Pt8Cu (space group I4/mmm) was studied in HSE06, where its V/N equals 14.8 Å^3/atom.
Within AM05, BeB2C2 (space group Pnnm) is found to have a V/N of 7.3 Å^3/atom.
V5RuSi2 (space group P-4m2) was studied in r²SCAN, where its V/N equals 12.7 Å^3/atom.
Al$_8$NiZr$_2$ (space group #123) was studied in HSE06, where its V/N equals 16.4 Å^3/atom.
In experiments on unstrained MnO (Fm-3m), the volume is 10.98 Å³/atom (diffraction). MnO (space group #36) (biaxial ε$_∥$ = -2%, (001) plane) was studied in r2SCAN+rVV10, where its V/N equals 12.5 Å^3/atom.
Within PET-OMat-S (machine-learned potential), Ge$_2$Sn$_5$C (space group #25) is found to have a V/N of 27.5 Å^3/atom.
Cr2Ni (space group Fd-3m) was studied in r²SCAN, where its V/N equals 11.3 Å^3/atom.
Within r²SCAN, Al$_2$In$_6$O (space group #225) is found to have a V/N of 22.6 Å^3/atom.
Within r²SCAN, Ag2HgSiSe4 (space group Pmn21) is found to have a V/N of 25.8 Å^3/atom.
Experiment gives unstrained Mg3BN3 (P63/mmc) a volume of 12.46 Å³/atom (diffraction). Within GGA-PBEsol, Mg$_3$BN$_3$ (space group #123) (biaxial ε$_∥$ = +1.5%, (001) plane) is found to have a V/N of 10.9 Å^3/atom.
TaNbS$_3$Te (space group #156) was studied in rVV10, where its V/N equals 21.9 Å^3/atom.
Al$_3$ScN$_4$ (space group #38) (biaxial ε$_∥$ = +2%, (010) plane) was studied in PET-MAD-S 1.6 (machine-learned potential), where its V/N equals 11.8 Å^3/atom.
ZnCuNiTa (space group #216) was studied in GGA-PBEsol, where its V/N equals 13.0 Å^3/atom.
Within GGA-PBEsol, CuLaCa (space group #63) is found to have a V/N of 29.2 Å^3/atom.
ZrSrSb (space group #139) was studied in GGA-PBEsol, where its V/N equals 28.4 Å^3/atom.
Within GGA-PBEsol, Ca2Y2AgAuTe6 (space group Amm2) (+1% biaxial strain in the (001) plane) is found to have a V/N of 28.4 Å^3/atom.
Within GGA-PBEsol, AlIn$_3$As$_2$Sb$_2$ (space group #35) (under uniaxial strain of +1% in the [010] direction) is found to have a V/N of 30.0 Å^3/atom.
Within SevenNet-0 (machine-learned potential), MnPt2Ga (space group P4/mmm) (remark: not the ground state) is found to have a V/N of 15.1 Å^3/atom.
Within HSE06, Zr$_2$HfCa$_3$Sb$_6$ (space group #8) is found to have a V/N of 28.5 Å^3/atom.
Nb$_4$CN$_3$ (space group #35) was studied in GGA-PBEsol, where its V/N equals 10.8 Å^3/atom.
Within GGA-PBEsol, TiHfGe (space group #139) is found to have a V/N of 17.2 Å^3/atom.
Fr$_2$AsOCl$_5$ (space group #107) was studied in PET-MAD-S 1.6 (machine-learned potential), where its V/N equals 29.0 Å^3/atom.
Al$_3$Pd$_6$Nb$_2$Ta (space group #65) was studied in HSE06, where its V/N equals 15.0 Å^3/atom.
Cd$_3$MgS$_2$Se$_2$ (space group #6) was studied in SevenNet-0+D3(BJ) (machine-learned potential), where its V/N equals 26.2 Å^3/atom.